DFT results

formula; symmetry; system; functional; remark; result; measured
Ni3ZnC; Pm-3m; -; HSE12s; -; electronic density of states near the Fermi level (within about 0.4 eV) 0.509 states/eV per atom; -
Pd2CoNiSb8; P-1; -; GAM; -; "electronic density of states near the Fermi level (within about 0.4 eV) 0.519 states/eV per atom; mixing energy relative to PdNiSb4 and PdCoSb4 in the P21/c structure -0.054 meV per atom"; -
W2MoVSe8; #25; neutral Vac_W center (site 1 of 2), simulation box of 24 atoms; HSE06; doubtful: a missing or small moment may come from starting with too little spin, or none; electronic density of states near the Fermi level (within about 0.4 eV) 0.477 states/eV per atom; -
Hf3TaS4Se4; Cm; neutral Se-on-S antisite (site 2 of 4), 24-atom cell; r²SCAN+D3(BJ); -; electronic density of states near the Fermi level (within about 0.4 eV) 0.262 states/eV per atom; -
WCoRh7; #42; -; HSE06; -; "electronic density of states near the Fermi level (within about 0.4 eV) 0.595 states/eV per atom; degree of spin polarisation around EF 12.36 %; largest atomic spin magnetic moment 2.392 Bohr magnetons"; -
La2PdCu3; Fmmm; -; r²SCAN+SOC; -; electronic density of states near the Fermi level (within about 0.4 eV) 0.593 states/eV per atom; -
L12 MnPt3; Pm-3m; -; LDA (VWN); -; "electronic density of states near the Fermi level (within about 0.4 eV) 0.895 states/eV per atom; degree of spin polarisation around EF 41.74 %; largest atomic spin magnetic moment 3.636 Bohr magnetons"; ordered moment = 3.6 μB (Cu3Au type, for Mn, 77 K, neutron diffraction and magnetization)
Y2SnN; #166; -; PBEsol; -; electronic density of states near the Fermi level (within about 0.4 eV) 0.300 states/eV per atom; -
UPtAl; #189; -; PBEsol; -; "electronic density of states near the Fermi level (within about 0.4 eV) 1.831 states/eV per atom; degree of spin polarisation around EF 64.42 %; largest atomic spin magnetic moment 1.716 Bohr magnetons"; ordered moment = 1.18 μB (for U, 2 K, polarised neutron diffraction in 9.6 T)
Pd2AgSe4; Fd-3m; neutral Ag-on-Pd antisite, 56-atom cell; MS2; -; electronic density of states near the Fermi level (within about 0.4 eV) 0.481 states/eV per atom; -
MnNi6Ga; #123; -; r²SCAN+rVV10; -; "electronic density of states near the Fermi level (within about 0.4 eV) 0.624 states/eV per atom; degree of spin polarisation around EF -31.62 %; largest atomic spin magnetic moment 3.605 Bohr magnetons"; -
NaSiGe5; #36; -; r²SCAN; -; "electronic density of states near the Fermi level (within about 0.4 eV) 0.249 states/eV per atom; max. Γ phonon freq. (computed cell) 367.8 1/cm"; -
CaPt2; #194; neutral V_Pt center (site 1 of 2), simulation box of 36 atoms; r²SCAN+SOC; -; electronic density of states near the Fermi level (within about 0.4 eV) 0.511 states/eV per atom; -
ZrS (zirconium monosulfide); #129; Li_Zr center, 12.5% Li-doped; GFN1-xTB (tight binding); -; electronic density of states near the Fermi level (within about 0.4 eV) 2.767 states/eV per atom; -
Ba4SrB3N6; #229; Cs_Ba center, 1-in-8 replacement; PBEsol; -; electronic density of states near the Fermi level (within about 0.4 eV) 0.400 states/eV per atom; -
TiGaF6; #148; -; MVS; doubtful: the run may have ended in a false, metastable or unconverged electronic or spin state; "electronic density of states near the Fermi level (within about 0.4 eV) 0.412 states/eV per atom; degree of spin polarisation around EF 99.96 %"; -